Computed values

In₃NAs₂ (P3m1, no. 156), at 3 GPa by r²SCAN => dilatation ΔV/V -3.929 %
Hg₃Zn₃Se₄Te₂ (Cm, no. 8) by SG4 => enthalpy of formation -0.31 eV per atom
Ti₂W₂N₃ (I4/mmm, no. 139) by PET-OMat-S (machine-learned potential) => cell volume per atom 10.8 Å3/atom
Ba₂TaO₄ (I4/mmm, no. 139) by r²SCAN => lattice constant a 4.096 Å, unit cell dimension c 13.38 Å, mass density 7.686 g/cc, mean nearest-neighbour distance 2.219 Å, shortest Ta–neighbor distance in the first coordination shell 2.020 Å, largest Ta–ligand distance in the first coordination shell 2.048 Å
double perovskite barium magnesium tungstate (Fm3̄m, no. 225) by DD-RSH-CAM => calculated band gap 5.32 eV
Ba2SnBi5 (I4mm) by PET-OMat-S (machine-learned potential) => G_VRH 4.47 GPa, E_VRH 12.72 GPa, C11 41.17 GPa, C12 25.67 GPa, C13 23.63 GPa, C33 28.55 GPa
Cd₂MgSSe₂ (P3̄m1, no. 164) by LDA => enthalpy of formation -0.77 eV per atom
V₂SnPt₂S₁₀ (Cm, no. 8) by rVV10 => average distance from the S site to its 3 nearest neighbors 2.457 Å
SnSe₃ (P4/nmm, no. 129) by HSE => compression modulus 34 GPa
L21 TiCu₂Al, -2.4% biaxial strain parallel to (111) by r²SCAN => lattice constant a 5.917 Å, mass density 6.482 g/cc, mean nearest-neighbour distance 2.536 Å, shortest Ti–neighbor distance in the first coordination shell 2.548 Å, largest Ti–ligand distance in the first coordination shell 2.605 Å, out-of-plane strain ε_⊥ for the (111) orientation 1.421 % [measured: unstrained TiCu2Al (Fm-3m): a = 6.024 Å]
Nb₂MoGe₂ (P4/mbm, no. 127) by GGA-PBEsol => softest optical mode frequency at q = 0 (negative if unstable) 97.94 1/cm
Ba₅Sb₂OS (P4/mmm, no. 123) by GGA-PBEsol => compression modulus 39 GPa
Al2CS (I-42d) by r²SCAN (remark: doubtful) => directional harmonic mean hole mass ⟨1/m_h*⟩⁻¹ 0.520 m₀
silver(I) tricyanomethanide (Ima2, no. 46), +1.6% biaxial strain parallel to (010) by rev-vdW-DF2 (remark: doubtful) => electron effective mass m* 4.29 m₀
Sn₃Ge₅Si₆ (Cm, no. 8) by PET-MAD-S 1.6 (machine-learned potential) => softest optical mode frequency at q = 0 (negative if unstable) 40.98 1/cm
Nb₃Si (I4̄, no. 82) by HSE => cell volume per atom 16.9 Å3/atom [measured: Nb3Si (Pm-3m): volume = 18.79 Å³/atom (diffraction)]
La₆PAs₅ (C2/m, no. 12) by PET-MAD-S 1.6 (machine-learned potential) (remark: without LO-TO splitting) => highest-frequency Γ mode without LO–TO splitting 215 1/cm
YbNi₂O₄ (C2/m, no. 12) by GGA-PBEsol => enthalpy of formation -1.54 eV per atom
Ni₃CuAl₆ (P3m1, no. 156), [11̄00], [0001] shear strain component = +2.25% by HSE => near-Fermi-level density of states (DOS, window half-width ≈ 0.2 eV) 0.180 states/eV per atom
Pb3SSe2 (P-3m1) by GGA-PBEsol (remark: without LO-TO splitting) => highest-frequency Γ mode without LO–TO splitting 200 1/cm
Eu₂CuAu₃Ge₄ (C222, no. 21) by GGA-PBEsol => net spin moment 1.36 Bohr magnetons per atom
V₃InO₇ (P2₁/m, no. 11) by PBE+U => enthalpy of formation -2.30 eV per atom
HfFe₂Pd₉ (P4/mmm, no. 123) by GGA-PBEsol => enthalpy of formation -0.34 eV per atom
xenon (Im3̄m, no. 229), at 4.5 GPa by LDA => cell volume per atom 38.3 Å3/atom
Co₆PtGe₄ (P3m1, no. 156) by vdW-DF2 => near-Fermi-level density of states (DOS, window half-width ≈ 0.4 eV) 1.024 states/eV per atom, spin polarisation in the vicinity of the Fermi level -36.98 %, maximum atom-resolved spin moment 1.370 μ_B
lanthanum stannate (Fd3̄m, no. 227), uniaxial strain ε = +3% along [110] by PET-OMAD-S (machine-learned potential) => cell volume per atom 14.2 Å3/atom
V₂Cr₃ (I4/mmm, no. 139) by r²SCAN => near-Fermi-level density of states (DOS, window half-width ≈ 0.2 eV) 0.643 states/eV per atom
Hf₆NO (P3, no. 143) by MACE-MPA-0 (machine-learned potential) => cell volume per atom 17.3 Å3/atom
Ba₆SnO₈ (Fm3̄m, no. 225), (001) in-plane biaxial strain of +3%, no out-of-plane cell relaxation by r²SCAN (remark: doubtful: two programs disagree under PBEsol) => strain energy 18.41 meV per atom
Ba₂YAgO₄ (P4/mmm, no. 123), at 5 GPa by HSEsol => calculated band gap 2.99 eV
C₃₂H₁₆O₆ (P2₁/c, no. 14), at 2 GPa by HSE06+D3(BJ) => calculated minimum direct band gap 1.525 eV
SnZr₂S₃Se₃ (R3, no. 146) by r2SCAN+D3(BJ) => calculated band gap 0.53 eV